DFT results

Measurements on InAs0.50Sb0.50 (alloy, zinc blende, F-43m) find a band gap of 0.11 eV (film, 5 K, magneto-infrared transmission). When the (110) surface of In2AsSb [Pmc21] (3.9 Å film) is calculated with DFT-HSE06, the theoretical direct gap E_g,dir is 2.006 eV.
In the lab, AgAlS2 (chalcopyrite, I-42d) shows a band gap of 3.13 eV. When AgAlS₂ [No. 33] is calculated with GW (G0W0 from PBE), the theoretical direct gap E_g,dir is 3.163 eV.
We ran r2SCAN+D3(BJ) on a sheet of YInI6 [C2] (1 layer) and found that its theoretical direct gap E_g,dir is 2.201 eV.
We ran DFT-HSE06 on KTlSe₂(101) surface [No. 140] (13.2 Å film) and found that its theoretical direct gap E_g,dir is 2.112 eV.
We ran DFT-HSE06 on BaBF₅(100) surface [No. 31] (7.4 Å film) and found that its theoretical direct gap E_g,dir is 8.307 eV.
When a (111) film of Mg8SiSn3 (about 12 Å thick, with Zn for the outermost Mg) is calculated with HISS+SOC, the theoretical direct gap E_g,dir is 0.227 eV.
When ZnIn2S4 (hexagonal layered, P63mc) is measured, the band gap is 2.88 eV (few layers, 20 layers, optical absorption). When an isolated sheet of ZnIn₂S₄ [No. 186] (1 layer) is calculated with HSEsol, the theoretical direct gap E_g,dir is 0.311 eV.
When MgAg₂GeS₄(100) surface [No. 82] (8.5 Å film) is calculated with DFT (LDA), the theoretical direct gap E_g,dir is 1.493 eV.
In experiments on bulk YNbO4 (C2/c), the optical gap is 4.3 eV (luminescence excitation spectrum). When the (001) surface of tetragonal YNbO4 [I41/a] (13.6 Å film) is calculated with r2SCAN+D3(BJ), the theoretical direct gap E_g,dir is 4.326 eV.
We ran HSE12s on Rb₅H₃Cl₂(010) surface [No. 12] (6.5 Å film) (remark: doubtful: the cells may differ in a second way, such as a distortion that only some of them made, so their differences needn't come from the stated change) and found that its theoretical direct gap E_g,dir is 3.366 eV.
When CsKC₂ [No. 62] is calculated with HLE17, the theoretical direct gap E_g,dir is 4.547 eV.
When the (100) surface of In5AsSb4 [I-4] (15.2 Å film) is calculated with DFT-HSE06, the theoretical direct gap E_g,dir is 1.083 eV.